Formula & Space group & Case & Theory & Volume per atom [Å3/atom] & measured \\
\hline
aluminum monoselenide & C2/m & - & r2SCAN+D3(BJ) & 26 & - \\
ZnS & P3m1 & -1.5% biaxial strain in the (10-10) plane & Stillinger-Weber (force field) & 20 & unstrained ZnS (16-layer polytype, P63mc): volume 19.78 Å³/atom (diffraction) \\
Zr2PbGeS6Se2 & Cm & - & r2SCAN+D3(BJ) & 24 & - \\
AlSSi & R$\bar{3}$m & under 2 GPa pressure & r2SCAN+D3(BJ) & 20 & - \\
infinite-layer CaCuO$_2$ & - & uniaxial strain ε = -2% along [100] & GGA-PBEsol & 11 & - \\
NbPt$_2$ & Immm & uniaxial strain ε = +3% along [010] & HISS & 16 & unstrained NbPt2 (Immm): volume 15.60 Å³/atom (diffraction) \\
CuGa$_5$Hf & P4/mmm & - & PET-OMat-S (machine-learned potential) & 17 & - \\
CeK2CsCl6 & R3 & - & r²SCAN & 37 & - \\
PbSnSe2 & P4/mmm & - & r2SCAN+SOC & 28 & - \\
MoPt$_3$ & I4/mmm & - & r²SCAN & 15 & - \\
TiFe2Pb & Fm-3m & - & BEEF-vdW & 15 & - \\
BrF$_2$Rb & P6$_3$/mmc & - & PET-MAD-S 1.6 (machine-learned potential) & 27 & - \\
GaSbSn & P$\bar{3}$m1 & uniaxial strain ε = -3% along [1$\bar{1}$00] & DFT-LDA & 29 & - \\
NaO3At & R3c & - & r²SCAN & 15 & - \\
BCFe$_2$ & Amm2 & - & GGA-PBEsol & 8 & - \\
AuCuSb & F-43m & - & r²SCAN & 20 & - \\